At the r2SCAN level, tetragonal GaIr2BaP (I4mm, tetragonal) shows a permittivity at 633 nm (ε1) of 2.2 and a permittivity at 633 nm (ε2) of 15. At the r2SCAN+rVV10 level, monoclinic Cd2HgCl6 (C2/m, monoclinic) shows a calculated band gap of 2.95 eV. At the r2SCAN level, La2Rh4SnSb3 (P-4m2) shows a net moment of 0.08 μB/atom. According to r2SCAN+rVV10, rhombohedral TcAg6Br12 (R-3, rhombohedral) has a volume of 26.6 Å³/atom. According to r2SCAN+rVV10, triclinic C7H7ClN2S (P-1, triclinic) has a hole mass (at 10° from [101]) of 8.0 m_e, a hole mass (at 25° from [110]) of 9.7 m_e and a hole mass (at 21° from [1−1−1]) of 13 m_e. At the r2SCAN level, rhombohedral Co3Fe4 (R-3m, rhombohedral) shows an interband ε2 (3 eV) of 18 and an interband ε2 (5 eV) of 4.9. According to r2SCAN, SrRuIrO6 (P312) has an elastic constant (C11) of 225 GPa, an elastic constant (C12) of 135 GPa, an elastic constant (C13) of 60.4 GPa, an elastic constant (C33) of 94.3 GPa, an elastic constant (C44) of 37.8 GPa and an elastic constant (C15) of -13.1 GPa. According to r2SCAN, orthorhombic Al3Pd4La2 (Cmce, orthorhombic) has an absorption of a small sphere in water (400 to 700 nm) of 19 μm²/μm³ and an absorption of a small sphere in water (700 to 1350 nm) of 5.5 μm²/μm³. According to HSE06, monoclinic NbAuS3 (P2_1/m, monoclinic) has a calculated band gap of 0.53 eV. At the r2SCAN+rVV10 level, monoclinic Bi4Pd2Sr3 (C2/m, monoclinic) shows a mean Bader basin volume (Sr) of 21.1 Å³, a mean Bader basin volume (Pd) of 28.3 Å³ and a mean Bader basin volume (Bi) of 39.2 Å³. At the r2SCAN+rVV10 level, AgInSe2 (Pna21) shows a mean Bader charge (Ag) of 0.33 e, a mean Bader charge (In) of 1.15 e and a mean Bader charge (Se) of -0.74 e. At the r2SCAN level, cubic Fe2MnCr (F-43m, cubic) shows a unscreened plasma energy of free electrons of 3.53 eV, a lowest plasmon of 14.72 eV, a plasmonic quality −ε1/ε2 at 633 nm of 0.16, a sunlight absorbed by an opaque piece of 39 %, a daylight through a 10 nm film of 19 % and a mean interband ε2 from 800 to 2500 nm of 42. According to r2SCAN+rVV10 shifted to the HSE06 gap, triclinic C4H12F2Ga2N2O8P2 (P-1, triclinic) has an onset of direct absorption at 1 per μm of 7.69 eV, a calculated onset above band gap of 0.85 eV, an onset of direct absorption at 10 per μm of 8.32 eV, a direct absorption at 589 nm of 0.00 per μm and an efficiency of an ideal solar cell 0.5 μm thick by direct absorption of 0.0 %. According to r2SCAN, cubic AuNi4Ti (F-43m, cubic) has a calculated band gap of 0.00 eV. At the r2SCAN+U+rVV10 level, KTlMnBr4 (P21/m) shows a field gradient Vzz (Mn) of 1.39 ×10²¹ V/m², a field gradient's asymmetry (Mn) of 0.46, a quadrupole coupling size (Mn) of 11.1 MHz and a highest NQR line (Mn) of 3.21 MHz. According to r2SCAN+rVV10, cubic IrThSb (F-43m, cubic) has a gap slope with pressure of 38.8 meV/GPa, a calculated gap slope with log volume of -5.17 eV, a calculated least direct gap slope with log volume of -6.43 eV and a hydrostatic bulk modulus of 133 GPa. According to r2SCAN, tetragonal GaZn4Mg5 (P4/mmm, tetragonal) has a mean Bader charge (Mg) of 1.54 e, a mean Bader charge (Zn) of -1.54 e and a mean Bader charge (Ga) of -1.55 e. At the r2SCAN+rVV10 level, C10H4Cl5NO2S (P-1) shows a field gradient Vzz (N) of -1.67 ×10²¹ V/m², a field gradient's asymmetry (N) of 0.91, a quadrupole coupling size (N) of 0.827 MHz, a highest NQR line (N) of 0.809 MHz, a field gradient Vzz (S) of 19.7 ×10²¹ V/m² and a field gradient's asymmetry (S) of 0.92. At the r2SCAN+rVV10 level, NaBaAs (P-62m) shows an electrons per atom (filled shells, Ba 5p) of 6.0, a band centre from the valence band top (filled shells, Ba 5p) of -13.28 eV, an electrons per atom (filled shells, As 4s) of 1.8, a band centre from the valence band top (filled shells, As 4s) of -9.07 eV, an electrons per atom (filled shells, As 4p) of 4.9 and a band centre from the valence band top (filled shells, As 4p) of -1.07 eV. At the r2SCAN level, cubic Al12PdLa4 (Im-3m, cubic) shows an electrons per atom (filled shells, La 5d) of 2.7, a band centre from the Fermi level (filled shells, La 5d) of -2.30 eV, an electrons per atom (filled shells, La 4f) of 0.1, a band centre from the Fermi level (filled shells, La 4f) of -1.40 eV, an electrons per atom (filled shells, Pd 4d) of 9.3 and a band centre from the Fermi level (filled shells, Pd 4d) of -3.73 eV. According to r2SCAN, rhombohedral ZnIr4Zr2Sc (R-3m, rhombohedral) has a sizes of spin moments (with spin-orbit coupling, Ir) of 0.21 μB and a net spin moment (with spin-orbit coupling) of 0.72 μB per formula unit. When Zn2InGaO5 (P63/mmc) is measured, the band gap is 3.16 eV (powder, diffuse reflectance). According to r2SCAN, Zn2InGaO5 (Cm) has a calculated least direct gap of 1.21 eV. According to r2SCAN, monoclinic Ag8Sc3 (C2/m, monoclinic) has a plasma frequency of 3.67 eV, a rms Fermi velocity of 4.48 ×10⁵ m/s, a resistivity times mean free path of 18.3 ×10⁻¹⁶ Ω m², a lowest plasma frequency of 2.55 eV, a highest plasma frequency of 4.34 eV and a resistivity times mean free path along best axis of 13.1 ×10⁻¹⁶ Ω m². According to r2SCAN, tetragonal Al4Ga3Ba2Ge (P-4m2, tetragonal) has an interband ε2 (3 eV) of 18 and an interband ε2 (5 eV) of 5.4.